We ran r2SCAN on LaZrTaO6 in No. 163 and found that its formation energy per atom is -3.54 eV atom⁻¹.

We ran r2SCAN on Zr2CoSi2 in No. 12 (+0.8% uniaxial strain along [010]) and found that its unit cell dimension a is 9.888 Å, its b lattice parameter is 3.901 Å, its cell length c is 9.422 Å, its density is 6.198 g cm⁻³, its average nearest-neighbor distance is 2.467 Å and its smallest first-neighbour distance of cobalt is 2.262 Å.

When MgYScPt2 in No. 119 (+1% biaxial strain in the (001) plane) is calculated with optB88-vdW, the mean density of states in a window of roughly ±0.2 eV centred on E_F is 0.740 states/eV per atom.

We ran r2SCAN on PbHg2ZnTe3S in Pmm2 and found that its CBM effective mass is 0.19 m_e.

We ran MACE-MPA-0 (machine-learned potential) on Zr2CO in No. 123 (remark: doubtful: the cell and its end members may not have kept one structure) and found that its ΔH_mix relative to ZrC (Fm-3m) and ZrO (Fm-3m) is -150.1 meV per atom.

We ran Stillinger-Weber (force field) on ordered Cd0.2Hg0.6Zn0.2Se in No. 44 (at 4 GPa) (remark: without LO-TO splitting) and found that its highest phonon wavenumber at q = 0 (without LO–TO splitting) is 322 1/cm.

We ran optB88-vdW on CoRh2Ni3Zn6 in No. 71 and found that its mean density of states in a window of roughly ±0.4 eV centred on E_F is 0.559 states/eV per atom.

We ran LDA on LiNbOsGe in No. 216 and found that its VRH Poisson's ratio is 0.316, its polycrystalline P-wave velocity is 5.482 km/s, its polycrystalline transverse sound velocity is 2.846 km/s and its Debye temperature derived from elastic moduli is 393.4 K.

When BaPdTe in I41md is calculated with PBEsol, the CBM effective mass is 0.12 m_e.

When K2NiF4-type Rb2MnF4 is calculated with HSE12 (remark: not the ground state), the lowest zone-center optical phonon frequency (negative if imaginary) is 68.49 1/cm.

When Y4Te3SeS3 in No. 5 is calculated with PBEsol, the V/N is 27.2 Å3/atom.

When VIr3 in No. 221 is calculated with rVV10, the mean density of states in a window of roughly ±0.2 eV centred on E_F is 0.587 states/eV per atom and the ⟨v_F⟩ is 4.505 10⁵ m/s.

When HfMoSi in No. 46 is calculated with r2SCAN, the V/N is 16.3 Å3/atom.

When Al3PSb2 in No. 44 (+3% biaxial strain in the (001) plane) is calculated with r2SCAN, the lowest zone-center optical phonon frequency (negative if imaginary) is 75.84 1/cm, the Tr(κ_L)/3 at 300 K is 32.40 W m-1 K-1 and the orientation-averaged phonon thermal conductivity at 300 K for isotopically pure material is 33.14 W m-1 K-1.

We ran MACE-MPA-0 (machine-learned potential) on SrCuRuGe2 in No. 119 and found that its formation energy per atom is -0.37 eV atom⁻¹.

We ran HSE06 on HfNb2N in No. 129 (remark: doubtful: it includes the strain energy of another functional's geometry) and found that its formation energy per atom is -0.85 eV atom⁻¹.

Experimentally, SrLuCuS3 (Cmcm) has a volume of 21.15 Å³/atom (298 K, diffraction). When SrLuCuS3 in No. 63 is calculated with HSE03, the V/N is 21.3 Å3/atom.

We ran HSE06 on MnNiIrPt in No. 47 (remark: doubtful) and found that its formation energy per atom is -0.33 eV atom⁻¹.

We ran r2SCAN on K2SnHfTe4 in P2/m and found that its formation energy per atom is -0.96 eV atom⁻¹.

We ran r2SCAN on Ca4NAsTe in No. 63 and found that its V/N is 24.6 Å3/atom.

As measured, unstrained SrHfO3 (cubic perovskite, Pm-3m) has a band gap of 6.1 eV. When tetragonal SrHfO3 in I4/mcm (+3% biaxial strain in the (001) plane) is calculated with HSE06, the calculated E_gap is 5.57 eV.

When MgZn2Sn2Se5 in No. 160 is calculated with PBEsol (remark: without LO-TO splitting), the highest phonon wavenumber at q = 0 (without LO–TO splitting) is 254 1/cm.

We ran r2SCAN+D3(BJ) on ordered Hf0.25Zr0.75Se1.5Te0.5 in No. 156 (+0.75% biaxial strain in the (0001) plane) and found that its lowest zone-center optical phonon frequency (negative if imaginary) is 15.55 1/cm.

When ordered Mg0.2Hg0.4Zn0.4S in No. 160 is calculated with AM05, the m_h* (harmonic average over directions) is 0.315 m_e.